DFT (PBE) run on rocksalt CsF in Fm3̄m finished: static dielectric constant = 10.5 [measured: static permittivity = 8.22 (NaCl structure, 350 K)]
PBE+U run on pyrochlore Gd₂Hf₂O₇ finished: V/N = 13.5 Å³/atom
SevenNet-l3i5 (machine-learned potential) run on TiMo in Cmmm, +0.5% uniaxial strain along [010] (remark: without LO-TO splitting) finished: highest Γ-point phonon frequency = 225 1/cm
GW (G₀W₀@LDA) run on ordered W₀.₅Mo₀.₅S₂ in P6̄m2, under biaxial strain of -3% in the (0001) plane finished: calculated band gap E_g = 1.36 eV [measured: unstrained W0.5Mo0.5S2 (alloy, P63/mmc): band gap = 1.4 eV (photoluminescence at ambient conditions)]
DFT (PBE) run on ordered PbS₀.₂₅Se₀.₇₅ in Pmm2 (remark: doubtful: the gap is so narrow that the bands may be inverted) finished: hole eff. mass (directional harmonic avg.) = 0.118 m0
CHGNet 0.3.0+D3(BJ) (machine-learned potential) run on Sc2AlN3 in P-3m1, +0.8% uniaxial strain along [0001] finished: lowest Γ-point phonon frequency excluding acoustic modes (imaginary reported as negative) = 103.8 1/cm
DFT-LDA run on MgCd2Se2Te in P3m1 finished: calculated band gap E_g = 0.43 eV
r2SCAN+rVV10 run on ZrTaTe₄ in P3̄m1 finished: calculated band gap E_g = 0.00 eV
MACE-MPA-0 (machine-learned potential) run on spinel MgRh2O4 in Fd-3m, -1% biaxial strain in the (111) plane finished: V/N = 11.5 Å³/atom [measured: unstrained MgRh2O4 (Fd-3m): volume = 11.08 Å³/atom (diffraction)]
rSCAN run on L12 TiPt₃ finished: V/N = 15.1 Å³/atom [measured: volume = 14.80 Å³/atom (diffraction)]
mBJ run on Ga₂Al₂SiO₈ in Cm, +1.5% biaxial (001) strain at constant perpendicular cell length finished: calculated band gap E_g = 5.24 eV
DFT (PBE) run on Ca₂PbF₆ in P3̄m1, under biaxial strain of +0.5% in the (112̄0) plane finished: V/N = 15.3 Å³/atom
DFT (PBEsol) run on ZrGe in Fm3̄m finished: elastic modulus C44 = 23.34 GPa, Poisson's ratio (Voigt–Reuss–Hill average) = 0.318, longitudinal wave speed c_L in a polycrystal = 5.210 km/s, aggregate shear-wave velocity V_S = 2.694 km/s, θ_D from elastic constants = 332.0 K
DFT (PBEsol) run on Cd3PSb in Pmm2 finished: V/N = 26.2 Å³/atom
r2SCAN meta-GGA run on Ta₃Al₃C₅ in P6₃/mmc, at p = 5 GPa finished: DOS near E_F (about ±0.4 eV) = 0.235 states/eV per atom
r2SCAN meta-GGA run on ReFeAs in P6̄2m finished: DOS near E_F (about ±0.2 eV) = 0.559 states/eV per atom, spin polarisation in the vicinity of the Fermi level = 8.46 %, largest single-site spin moment (m_max) = 1.525 μ_B